Simulation summary

TiAu in P4/mmm | r2SCAN | atomic volume 16.6 Å3/atom; vs experiment: TiAu (Pm-3m): volume = 17.23 Å³/atom (diffraction)
CaYZn4 in Immm | rev-vdW-DF2 | atomic volume 20.6 Å3/atom
VFeCoZn in #216 | SevenNet-l3i5 (machine-learned potential) | atomic volume 11.7 Å3/atom
Ag2HgGeSe4 in I-42m | AM05 | atomic volume 22.2 Å3/atom
WVSi₂ in #187 | SCAN | atomic volume 13.9 Å3/atom
AgIr₇ in #123, (110) in-plane biaxial strain of -1% | HSE12s+SOC | atomic volume 14.2 Å3/atom
Cd₅Hg₂S₆Se in #44, under uniaxial strain of -1% in the [100] direction | PBEsol | atomic volume 25.3 Å3/atom
In₄Ga₂As₃Sb₃ in #156 | r2SCAN | atomic volume 29.9 Å3/atom